Calculated properties

Crystal	Space group	System	Method	Remark	Result	experiment
BaCuZnPTe	Pnma	-	HSE06+D3	-	calculated electronic band gap 0.96 eV	-
BaSr(O₂)₂(1 1 -2)	C2/m	-	r²SCAN+rVV10	-	semilocal ionization energy 3.70 eV; CBM depth below vacuum (semi-local functional) 0.80 eV	-
titanium tungsten carbide Ti₄WC₄	I4/m	-	DFT-r2SCAN	-	shear modulus 157 GPa; Young's modulus (Y) 386 GPa	-
β-lead(II) fluoride	-	-	DFT-HSE06	-	calculated smallest direct gap 5.86 eV	band gap = 5.84 eV (298 K, reflectance)
CsRbAgNbS4	C2/c	-	r²SCAN+rVV10	-	splitting between the lowest and next conduction bands at the conduction band minimum 0.09 eV; closest approach in energy of the top valence band to the next lower band around the VBM 0.00 eV; hole effective mass in the lightest direction 0.91 m0; hole effective mass in the heaviest direction 29.02 m0; absolute VBM offset between spin channels 0.00 eV; splitting between the top two valence bands at the VBM 0.09 eV	-
calcium magnesium bismuth telluride CaMg₄Bi₂Te₂	P-3m1	-	DFT-HSE06	-	calculated smallest direct gap 1.77 eV	-
Mg2VO5	Pnnm	-	r²SCAN+U	the magnetic order is undecided	total magnetic moment per atom 0.12 Bohr magnetons per atom	-
hafnium niobium carbide HfNb₃C₃	Pm-3m	-	DFT-r2SCAN	-	calculated electronic band gap 0.00 eV	-
GdSnI₈O₂₃Cl	P1	-	DFT-HSE06	-	calculated electronic band gap 3.88 eV	-
CaGeN2	I-42d	Na on Ca's site	r²SCAN, against HSE06's band edges	-	defect acceptor level above the valence band edge 0.20 eV; trap depth of the deepest defect level, relative to the nearest band edge 0.20 eV; peak position of the acceptor luminescence band 3.03 eV	-
ThHfO4	C2/c	(010) surface, against: InP	DFT-r2SCAN	about 0.9 eV less on a face of like energy	semilocal ionization energy 7.60 eV; CBM depth below vacuum (semi-local functional) 2.42 eV	-
eta-manganese(II) nitride	I4/mmm	-	DFT-r2SCAN	-	mass per unit volume 6.05 g/cm^3; energy above the convex hull of competing phases -57 meV/atom; cohesive energy 4.44 eV atom⁻¹; DOS at the Fermi level 0.28 per eV per atom	-
thallium(I) orthovanadate (Tl₃VO₄)	Imm2	-	DFT-HSE06	-	calculated smallest direct gap 3.58 eV; calculated fundamental gap including spin–orbit effects 3.22 eV	-
RhTe	P21/c	no spin	r²SCAN+rVV10	-	heat of formation -0.41 eV atom⁻¹	-
lanthanum osmium boride LaOs₄B₄	P4₂/n	(1 3 0) surface	DFT-r2SCAN	-	workfunction 4.61 eV	-
MgZnNF	I4₁md	-	DFT-HSE06	-	heat of formation -1.41 eV atom⁻¹	-
double perovskite La₂NiOsO₆	-	-	DFT-r2SCAN	-	atomic volume 12.4 Å3/atom	-
praseodymium rhodium telluride Pr₃RhTe₄	P3₂	(20-21) surface	r²SCAN+rVV10	-	surface energy γ 0.85 J m⁻²	-
boron monosulfide (BS)	R-3m	-	DFT-HSE06	-	atomic volume 16.0 Å3/atom	-
neodymium copper germanide Nd₃Cu₄Ge₄	Immm	(1 2 1) surface	DFT-r2SCAN	-	surface energy γ 1.19 J m⁻²	-
cobalt telluride CoTe₃	P-31m	-	r²SCAN+rVV10	-	mass per unit volume 7.33 g/cm^3; energy above the convex hull of competing phases 56 meV/atom; cohesive energy 3.21 eV atom⁻¹; DOS at the Fermi level 0.40 per eV per atom	-
Hf15N16	R-3m	-	r²SCAN+rVV10	-	mass per unit volume 13.05 g/cm^3; cohesive energy 7.65 eV atom⁻¹; DOS at the Fermi level 0.096 per eV per atom	-
AlTaO4	P-421m	-	DFT-r2SCAN	-	shear modulus 132 GPa; Young's modulus (Y) 334 GPa	-
Mg₄PoSe₃	P-6m2	-	DFT-r2SCAN	-	heat of formation -1.21 eV atom⁻¹	-
barium zirconium oxide Ba₂Zr₇O₁₆	R-3	-	DFT-r2SCAN	-	atomic volume 13.2 Å3/atom	-
SnO2	Pbcn	-	G0W0@r²SCAN (with r²SCAN's spin-orbit coupling added)	-	minimum vertical band gap from one-shot GW with spin-orbit coupling 3.68 eV; calculated G₀W₀+SOC gap difference Eg(direct) − Eg(fundamental) 0.04 eV	-
hexagonal Mn3Sn	P63/mmc	-	DFT-r2SCAN	-	shear modulus 48 GPa; Young's modulus (Y) 120 GPa	-
Ga₅Al₃SiO₁₄	R3	-	DFT-r2SCAN	-	shear modulus 103 GPa; Young's modulus (Y) 259 GPa	-
vanadium rhenium carbide VRe₃C₂	P6₃/mmc	(10-12) surface	DFT-PBEsol	-	workfunction 4.94 eV	-
Pr7BiO8I8	P4mm	-	DFT-HSE06	4f levels left out	calculated electronic band gap 4.20 eV	-
SbO₂(OH)	P-1	-	r²SCAN+D4	-	shear modulus 29 GPa; Young's modulus (Y) 74 GPa	-
Li₃Y₇Ge₂S₈	P1	-	Slack's formula on r²SCAN's elastic constants	-	κL (Slack, 300 K) 6.0 W m⁻¹ K⁻¹	-